First-principles data

[r²SCAN] Mn3RhAs4 (Pm): ρ_calc = 7.50 g/cm^3, cohesive energy of the solid = 3.69 eV/atom
[r²SCAN] Sr₄H₇ (Pm) (remark: the magnetic order is undecided): total magnetic moment per atom = 0.1 μB/atom
[r²SCAN] In₂CdNd (P4/mmm), (3 1 1) surface plane: surface energy per unit area = 1.0 J/m2
[r2SCAN+rVV10] C5H11PN2F4 (P-1): total magnetic moment per atom = 0.0 μB/atom
[r2SCAN+rVV10] zinc-blende ZnSe (F4̄3m): volume per atom = 22 A^3/atom [lab value: volume 22.76 Å³/atom (diffraction)]
[r²SCAN] Fe₄NaB₄ (P4₂/n): ρ_calc = 5.17 g/cm^3, formation energy with respect to competing phases = 181 meV per atom, cohesive energy of the solid = 5.00 eV/atom, density of states at the Fermi energy = 0.56 per eV per atom
[r²SCAN] IrRu (P6̄m2): volume per atom = 14 A^3/atom
[r²SCAN] Co₃Fe₂Er (P6/mmm): ΔHf = -0.2 eV/atom
[r2SCAN+rVV10] ordered GeSe₀.₅S₀.₅ (Pmc2₁): bulk modulus K = 30 GPa
[HSE06] InSb₃Se₆ (P2₁/m): calculated direct band gap = 0.75 eV
[r²SCAN] RuCeGe₅ (C2/m): volume per atom = 20 A^3/atom
[r²SCAN] NiMnSi₂ (P2₁): modulus of elasticity in shear = 110 GPa, Young's modulus = 276 GPa
[r²SCAN] Fe₂Sr₂Ge₂N (C2/m): largest local moment = 2.49 μB, saturation magnetic polarisation Js = 0.00 T, abs(P(EF)) = 0.00 %, energy of the lowest non-ferromagnetic order relative to the ferromagnetic state = -313 meV per magnetic atom
[HSE06] alpha-Al₂O₃: calculated energy band gap = 8.2 eV [lab value: band gap 9.0 eV (sapphire, 300 K)]
[r2SCAN+rVV10] Janus SnSeS, (112̄0) surface plane: surface energy per unit area = 0.6 J/m2
[r²SCAN] HfSi₂O₆ (C2/c): volume per atom = 13 A^3/atom